Computed values

Ni2SiO4 [Fd-3m], at 10 GPa / PBEsol / hole conductivity effective mass (directional harmonic mean) 1.448 m₀ / highest spin magnetic moment among all atomic sites 1.545 Bohr magnetons [experiment: Ni2SiO4 (Pnma) at ambient pressure: ordered moment = 2.03 μB (for Ni, 2 K, neutron powder diffraction)]
Sr2YTaO6 [P21/c, No. 14], pressurized to 8 GPa / PBEsol (remark: doubtful) / hole conductivity effective mass (directional harmonic mean) 3.531 m₀
demicheleite-(Br) (BiSBr) / rev-vdW-DF2 (remark: doubtful) / hole conductivity effective mass (directional harmonic mean) 0.928 m₀
Pb3MgS4 [P4/mmm] / SCAN / hole conductivity effective mass (directional harmonic mean) 0.145 m₀